We ran SevenNet-0 (machine-learned potential) on RbRhO<sub>2</sub> (R-3m, rhombohedral) and found that its V/N is 14.4 Å³/atom. When Ba<sub>4</sub>SeS<sub>2</sub>Te (Pmmm, orthorhombic) is calculated with rev-vdW-DF2, the V/N is 37.0 Å³/atom. When CaNbNO<sub>2</sub> (I4cm, tetragonal) is calculated with vdW-DF3-opt1, the V/N is 12.2 Å³/atom. We ran rVV10 on Sn<sub>2</sub>TiS<sub>3</sub>Se<sub>3</sub> (P3m1, trigonal) and found that its V/N is 24.1 Å³/atom. We ran PET-OMat-S (machine-learned potential) on Ba<sub>3</sub>SrMg<sub>2</sub>S<sub>6</sub> (Cm, monoclinic) and found that its V/N is 28.0 Å³/atom. When InGa<sub>5</sub>BSb<sub>7</sub> (R3m, rhombohedral) is calculated with PET-OMat-S+D3(BJ) (machine-learned potential), the V/N is 28.0 Å³/atom. When PdCo<sub>2</sub>Sn<sub>4</sub> (R-3m, rhombohedral) is calculated with SevenNet-0 (machine-learned potential), the V/N is 19.4 Å³/atom. We ran r2SCAN+rVV10 on IrRhAl<sub>2</sub> (Fm-3m, cubic) and found that its V/N is 13.2 Å³/atom. When VTa<sub>2</sub>NbC<sub>4</sub> (Cmmm, orthorhombic) is calculated with r2SCAN, the V/N is 10.7 Å³/atom. Experimentally, ZnTe (F-43m) has a volume of 28.22 Å³/atom (diffraction). We ran BLYP on zinc telluride (ZnTe) (R3m, rhombohedral) and found that its V/N is 31.6 Å³/atom. We ran optPBE-vdW on Be<sub>2</sub>PN<sub>3</sub> (Cmc2<sub>1</sub>, orthorhombic) (at 10 GPa) and found that its V/N is 7.7 Å³/atom. We ran SG4 on AlZn (I4<sub>1</sub>/amd, tetragonal) and found that its V/N is 15.4 Å³/atom.